DFT results

According to WC, a substitutional Cu impurity at the Hg site (Cu_Hg) in monoclinic magnesium mercury zinc telluride (MgHgZnTe3) (space group Cm, No. 8) (1-in-6 replacement) (remark: doubtful: it includes the strain energy of another functional's geometry) has a substitution energy of 1.13 eV.
According to PET-OMAD-S (machine-learned potential), tetragonal zirconium titanium silicide (ZrTi2Si2) (space group P4/mbm, No. 127) has a bulk modulus of 132 GPa.
According to DD-r²SCANH, a neutral Na vacancy (site 3 of 3) in Na3MoO3F3 (space group R3) (30-atom cell) has a net spin moment of the cell of 1 μB and a largest spin moment on one atom of 0.462 μB.
According to HSE06, a neutral Zr antisite on the Pd site (Zr_Pd) (site 3 of 4) in tetragonal intermetallic MgZr2Pd9 (space group P4/mmm, No. 123) (relative to the pure elements, supercell of 24 atoms) (remark: doubtful: it includes the strain energy of another functional's geometry) has a defect formation energy of 2.32 eV.
At the LDA level, a substitutional Cu impurity at the Sc site (Cu_Sc) in rock-salt scandium monosulphide (space group Fm-3m, No. 225) (1-in-16 replacement) (remark: doubtful: it includes the strain energy of another functional's geometry) shows a substitution energy of 3.16 eV.
At the r²SCAN level, Pb2Mg2As2O8ClF (space group C2) shows a mean electron mass of 1.33 electron masses.
At the N12 level, a substitutional Au impurity at the Ag site (Au_Ag) in rhombohedral silver tantalum chloride (AgTaCl6) (space group R-3, No. 148) (1-in-4 replacement) shows a substitution energy of 1.36 eV.
According to SCAN, orthorhombic strontium tin oxide (SrSn2O3) (space group Cmcm, No. 63) has an energy of formation of -2.02 eV per atom.
At the r²SCAN level, a (001)-oriented film of intermetallic PtPd3Ag2 (film thickness ~8 Å, plane indexed on the ordered lattice, Cu replacing the outermost Ag atoms) shows a work function of 4.96 eV.
At the SevenNet-0 (machine-learned potential) level, monoclinic cesium iridium sulfide (Cs4IrS4) (space group C2/m, No. 12) (remark: not the ground state; doubtful: it relaxed to a cell whose proportions differ from the given one's by over 8%) shows an elastic Debye temperature of 118.1 K.
According to PBEsol, V4Ni2Pd (space group Cmmm) has an energy of formation of -0.14 eV per atom.
According to OFR2, a substitutional Te impurity at the P site (Te_P) (6-fold site) in rhombohedral strontium hafnium phosphide (SrHfP2) (space group R3m, No. 160) (1-in-14 replacement) (remark: doubtful: it includes the strain energy of another functional's geometry) has a substitution energy of 0.30 eV.
At the v2-sregTM level, a sheet of Hf2TaSe6 (space group R-3) (2 layers) shows a calculated band gap of 0.00 eV.
According to PET-OMat-S (machine-learned potential), tetragonal intermetallic Mn3Co5Ni2 (space group P4/mmm, No. 123) (remark: not the ground state) has an elastic constant C44 of 128.7 GPa and a Poisson's ratio (Hill average) of 0.095.
At the r²SCAN+rVV10 level, a substitutional As impurity at the Se site (As_Se) in tetragonal ordered Cd0.25Hg0.75Se (space group I-42m, No. 121) (1-in-16 replacement) (remark: doubtful: it includes the strain energy of another functional's geometry) shows a substitution energy of 1.42 eV.
At the PBEsol level, InGa4AsSb4 (space group Imm2) (remark: without LO-TO splitting) shows a top optical phonon of 245 cm⁻¹.
According to HSE12s, the (100) surface of SrCaNb2O6 (space group I-42m) (5.6 Å film) has a density of states within about 0.2 eV of the Fermi level of 0.461 states/eV per atom.
According to HSE06, the (100) tetragonal intermetallic SrRh2Sn2 surface (space group I4/mmm, No. 139) (thickness t = 8.8 Å) (remark: doubtful: it includes the strain energy of another functional's geometry) has a surface energy of 1.13 J/m².
At the r²SCAN+D3(BJ) level, the (110) surface plane of cubic rubidium sodium ruthenium fluoride (Rb2NaRuF6) (space group Fm-3m, No. 225) (thickness t = 12.0 Å) shows a largest spin moment on one atom of 0.708 μB.
According to LDA, a substitutional Ga impurity at the Si site (Ga_Si) in rhombohedral silicon(IV) oxide (space group R-3, No. 148) (x_Ga = 16.7%) has a net spin moment of the cell of 1 μB and a largest spin moment on one atom of 0.303 μB.
According to r²SCAN, Ta6FeAl2 (space group P-62m) has a volume of 16.7 Å³ per atom.
At the r²SCAN+rVV10 level, the (001) tetragonal intermetallic CrAl8 surface (space group I4/mmm, No. 139) (thickness t = 7.8 Å) (remark: doubtful) shows a spin polarisation near the Fermi level of 4.90 %.
According to PBEsol+D3, the (010) orthorhombic AISe surface (thickness t = 8.5 Å) (remark: doubtful: it includes the strain energy of another functional's geometry) has a surface energy of 0.51 J/m².
According to r²SCAN, tetragonal intermetallic Fe4IrAl5 (space group P4/mmm, No. 123) (remark: doubtful: it relaxed to a cell whose proportions differ from the given one's by over 8%) has a net moment of 0.68 μB per atom.
At the LDA level, a neutral Sc vacancy in ScZrZn2 (space group Fm-3m) (32-atom cell) shows a density of states within about 0.4 eV of the Fermi level of 0.863 states/eV per atom.
According to r²SCAN+SOC, the (010) surface of Ca4PBr5 (space group C2/m) (4.2 Å film) has a calculated band gap of 2.23 eV.
According to PBEsol, tetragonal indium monobismuthide (space group P4/nmm, No. 129) has a lattice constant a of 4.900 Å and a lattice constant c of 4.879 Å. As measured, it has a = 5.01 Å (tetragonal P4/nmm, powder XRD refinement).
At the r²SCAN level, the (110) surface of LaZnSi (space group I41md) (4.5 Å film) shows a surface energy of 1.16 J/m².
According to HSE06, tetragonal silver copper tantalum telluride (Ag2CuTaTe4) (space group P-42m, No. 111) has a calculated widest gap near the Fermi level of 1.822 eV and a calculated gap between filled and empty levels of 1.822 eV.
At the r²SCAN level, the (10-10) surface plane of rhombohedral gold cobalt sulfide (AuCoS2) (space group R-3m, No. 166) (thickness t = 3.8 Å) shows a largest spin moment on one atom of 1.222 μB.
According to AM05, N substituting for O (next to 6 Ba) in Ba3NiO4 (space group R-3c) (1 in 16) (remark: doubtful: it includes the strain energy of another functional's geometry) has a substitution energy of 5.28 eV.
According to PBEsol, substitutional Pb (Pb_Rh) in elemental rhodium (1-in-27 replacement) has a substitution energy of 1.05 eV.